BaCdAsF [P4/nmm], -1.5% uniaxial strain along [001] by HSE06 → effective mass of electrons 0.25 m_e
PbZrN2 (lead zirconium nitride) [R-3m] by vdW-DF3-opt2 → B0 154 GPa
intermetallic Pt3Mn4Cu [I4/mmm], pressurized to 15 GPa by PBEsol+SOC → calculated bandgap 0.00 eV
HfTa2VO8 [C222], at 12 GPa by PBEsol → electronic density of states near the Fermi level (within about 0.4 eV) 0.256 states/eV per atom, degree of spin polarisation around EF 52.28 %, maximum site-projected spin moment 1.968 Bohr magnetons
MoGe (molybdenum germanide) [Pnma] by AM05 → electronic density of states near the Fermi level (within about 0.2 eV) 0.319 states/eV per atom
RbHgBr3 [Pm-3m], on the lattice of CsHgBr3 by PBEsol → electronic density of states near the Fermi level (within about 0.2 eV) 0.178 states/eV per atom
CaMn2P2 (calcium manganese phosphide) [I4/mmm], +1% biaxial strain in (001), no Poisson relaxation by PBEsol → average nearest-neighbor distance 2.393 angstrom, shortest Ca–X distance (X in the first shell) 3.034 angstrom, d_max from Ca to its first coordination shell 3.132 angstrom
intermetallic ZrAuSn [P63/mmc] by PBEsol → V/N 20.0 A^3/atom
Sr2NiPtO6 (strontium nickel platinum oxide) [P-3m1] by CHGNet 0.3.0+D3(BJ) (machine-learned potential) (remark: doubtful: the cell is unstable against strain in DFT) → elastic modulus C11 124.2 GPa, elastic modulus C12 57.12 GPa, elastic modulus C13 24.42 GPa, elastic modulus C33 176.1 GPa, elastic modulus C44 -14.04 GPa
Pb2SiC [R3m], pressurized to 1.5 GPa by r2SCAN+rVV10 → electronic density of states near the Fermi level (within about 0.2 eV) 0.286 states/eV per atom
Sc6CuTeSe [P-62c] by LDA → electronic density of states near the Fermi level (within about 0.4 eV) 1.167 states/eV per atom
intermetallic TaPt3 [Pm-3m] by TM → V/N 15.5 A^3/atom [expt.: TaPt3 (Pmmn): volume = 15.39 Å³/atom (diffraction)]